First-principles data

Al2SbBi, (110)-cut slab, roughly 9 Å in thickness, outermost Bi sites occupied by As; hybrid DFT (HSE06); CBM depth below vacuum 3.98 eV
Ca4N2BrI (space group R-3m); r2SCAN-L; computed minimum direct band gap 2.626 eV
Fr4RbBr5 (space group Immm), (010) surface, 3.6 Å film; hybrid DFT (HSE06); computed minimum direct band gap 4.872 eV
Hf3PdNi2Al3 (space group P-62m), (10-10) surface, 18.0 Å film; DFT (r2SCAN); mean density of states in a window of roughly ±0.2 eV centred on EF 0.467 states/eV per atom
K4NaAt5 (space group R-3m); DFT (r2SCAN); mean atomic volume 45.8 Å³ per atom
zircon-type TmCrO4; PET-OMat-S (machine-learned potential); mean atomic volume 13.1 Å³ per atom; vs measured: volume = 12.74 Å³/atom (diffraction)
Rh4InSe8 (space group No. 216), (0 0 1) facet, 10.5-Å-thick slab; DFT-PBEsol; surface energy σ 0.41 J/m2
Hf4Co2SnSb (space group No. 2); r2SCAN+rVV10; mean atomic volume 19.1 Å³ per atom
Nb3Au2 (space group No. 139), Pb on the Au site (Pb_Au), site fraction 1/10; PBEsol+DMFT; highest long-lived on-site d-electron moment in the paramagnetic (PM) phase 0.096 μB; largest instantaneous d-electron local moment 1.758 μB
Ta2NbV3N6 (space group No. 174), neutral vanadium-on-Ta antisite defect (site 2 of 2), 36-site supercell; DFT (r2SCAN); mean radial shift ⟨Δr⟩ of the defect's first neighbours (negative if inward) -0.031 Å; greatest distance moved by any host atom 0.036 Å
La4AuBr5 (space group No. 12), (0 1 0) facet, 8.1-Å-thick slab; DFT-PBEsol; work function φ 2.98 eV
CdHgSSe (space group No. 8), Br on the S site (Br_S) (site 1 of 4), site fraction 1/8; hybrid DFT (HSE06); computed largest spacing between adjacent energy levels near the Fermi level 0.622 eV; computed HOMO-LUMO gap 0.000 eV